First-principles data

Compound, Symmetry, Case, Functional, Remark, Result, experiment
tetragonal Al6 Ta1 Ti1, "P4/mmm, No. 123", "neutral Ta monovacancy, calculated in a cell of 32 atoms", DFT (LDA), -, DOS within ~0.4 eV of EF 0.326 states/eV per atom, -
TaW3S7Se, P3m1, "neutral S vacancy (site 5 of 7), 36-atom cell", rev-vdW-DF2, -, DOS within ~0.4 eV of EF 0.214 states/eV per atom, -
orthorhombic ordered ZnSe0.25Te0.75, "Amm2, No. 38", -, DFT-PBE, -, calculated largest Eg near the Fermi energy 0.796 eV; calculated E_LUMO − E_HOMO 0.796 eV, -
hexagonal cadmium telluride (10-10) surface, -, 8.1 Å thick film, WC, -, CBM depth below vacuum 4.05 eV, "CdTe (zinc blende, F-43m): electron affinity 4.3 eV"
GeSiO4, Cmmm, -, DFT-PBE, -, atomic volume 8.9 Å³/atom, -
SbPO4 (antimony phosphate), -, 2D sheet, DFT-PBEsol, -, me* 1.86 m_e, -
orthorhombic GeSe2 (germanium diselenide), "Fdd2, No. 43", "(100)-oriented surface, 9.8 Å thick film", DFT-PBE, -, CBM depth below vacuum 4.27 eV, -
Rb2NiO2, I4/mmm, -, DFT-PBE, -, cell parameter a 4.247 angstrom; c-axis lattice parameter 13.16 angstrom; crystallographic density Dx 3.660 g/cc; avg. NN distance rNN 2.181 angstrom; average distance from Rb to its 5 nearest neighbors 2.994 angstrom, "a = 4.166, c = 13.146 Å (diffraction structure determination)"
trigonal C4 Si3 Ti1, "P3m1, No. 156", -, HSE03, -, calculated largest Eg near the Fermi energy 1.644 eV; calculated E_LUMO − E_HOMO 1.644 eV, -
monoclinic Ni4 Pt3 (100) surface, "C2/m, No. 12", 16.0 Å thick film, DFT-PBE, -, DOS within ~0.2 eV of EF 1.608 states/eV per atom; degree of spin polarisation around EF -66.09 %; maximum local spin moment 0.857 μB, -
trigonal Ga2 In1 N3, "P3m1, No. 156", "Ge on the In site (site 1 of 2), on 1 of 6 sublattice sites", DFT (LDA), -, cell parameter a 3.233 angstrom; c-axis lattice parameter 16.05 angstrom; mean dopant–neighbour distance over the 4 closest atoms 1.851 angstrom; ΔV/V (per-atom volumes) -1.853 %, -
tetragonal CsAuCl3 perovskite, I4/mmm, "neutral Cl-on-Au antisite (4-fold site), 30-atom cell, from the pure elements", DFT-PBEsol, -, formation enthalpy 0.94 eV, -
Si4C3Ge, Pmm2, "neutral Ge-on-Si antisite (next to 2 C), 32-atom cell", DFT-r2SCAN, -, average displacement of first-nearest-neighbor atoms away from the defect site 0.088 angstrom; largest displacement magnitude among host-lattice atoms 0.426 angstrom, -
ilmenite magnesium metastannate (0001) surface, -, 4.6 Å thick film, DFT-PBE, -, calculated direct band gap 3.394 eV, -
cuprite (cuprous oxide), -, "(111)-oriented surface, 4.9 Å thick film", DFT-PBEsol, -, avg. NN distance rNN 1.823 angstrom; extent of the slab's atomic coordinates along the surface normal 3.929 angstrom; minimum nearest-neighbour distance 1.803 angstrom, -
orthorhombic LaSi (lanthanum monosilicide), "Cmcm, No. 63", -, DFT-PBE, -, heat of formation -0.76 eV atom⁻¹, "LaSi (Pnma): formation enthalpy -130 kJ/mol, or -0.65 eV/atom (298 K)"
hexagonal WP (tungsten phosphide), "P-6m2, No. 187", "(11-20)-oriented surface, 11.2 Å thick film", revPBE, -, work function 4.37 eV, -
ordered Ta0.5Nb0.5C, -, "(10-10) thin film, film thickness ~8 Å", DFT-PBEsol, -, cell parameter a 3.110 angstrom; unit cell dimension b 5.523 angstrom; avg. NN distance rNN 2.184 angstrom; thickness t measured between outermost atomic centres 6.623 angstrom, -
rock-salt cesium chloride (110) surface, "Fm-3m, No. 225", 12.2 Å thick film, r²SCAN+rVV10, doubtful: it includes the strain energy of another functional's geometry, surface energy γ 0.27 J m-2, -
trigonal barium disilicide (11-20) surface, -, 4.1 Å thick film, DFT-PBEsol, -, work function 2.95 eV, -
trigonal Al1 P1 Sb1 Tl1, "P3m1, No. 156", -, DFT-PBEsol, -, atomic volume 27.5 Å³/atom, -
tetragonal Al6 Nb1 Ti1, "P4/mmm, No. 123", -, rev-vdW-DF2, -, DOS within ~0.4 eV of EF 0.331 states/eV per atom, -
trigonal C2 Cs2 Pt1 (11-20) surface, "P-3m1, No. 164", 8.6 Å thick film, DFT-r2SCAN, -, avg. NN distance rNN 2.154 angstrom; extent of the slab's atomic coordinates along the surface normal 5.736 angstrom; minimum nearest-neighbour distance 1.268 angstrom, -
orthorhombic FeSb2 (iron diantimonide), "Pnnm, No. 58", -, DFT-PBEsol, -, atomic volume 19.3 Å³/atom, volume 20.32 Å³/atom (diffraction)
tetragonal Co2 Ir1 Pt1 (100) surface, "I-4m2, No. 119", 7.3 Å thick film, DFT-PBEsol, -, DOS within ~0.2 eV of EF 1.503 states/eV per atom; degree of spin polarisation around EF -31.43 %, -
monoclinic Bi1 Li2 S4 Sc1 (010) surface, "C2/m, No. 12", 3.8 Å thick film, PET-OMat-S+D3(BJ) (machine-learned potential), -, surface energy γ 0.66 J m-2, -
cubic SbNa3 (110) surface, "Fm-3m, No. 225", 5.3 Å thick film, AM05, -, CBM depth below vacuum 1.84 eV, "SbNa3 (hexagonal, P63/mmc): electron affinity 2.5 eV (n-type)"
YNbSe4, P2/m, -, PBE+D3(BJ), -, mean interlayer d-spacing 5.874 angstrom, -
CaMgSi (calcium magnesium silicide), -, "(11-20) thin film, roughly 9 angstroms thick, using the ordered phase's crystallographic axes, outermost magnesium atoms replaced by scandium", DFT-PBEsol, -, DOS within ~0.2 eV of EF 0.940 states/eV per atom, -
orthorhombic Br2 Mn1 S2 Ti1, "Pmm2, No. 25", "2D sheet, 2 monolayers", rev-vdW-DF2, -, calculated E_gap 0.00 eV, -
rhombohedral O1 S1 Sr2, "R-3m, No. 166", -, DFT-PBE, doubtful: it includes the strain energy of another functional's geometry, heat of formation -2.32 eV atom⁻¹, -
tetragonal Lu2 Nb1 O16 Si4 Ta1, "P-4m2, No. 115", "neutral O monovacancy (site 1 of 4), calculated in a cell of 24 atoms", HSE06@PBE, doubtful, calculated largest Eg near the Fermi energy 2.170 eV, -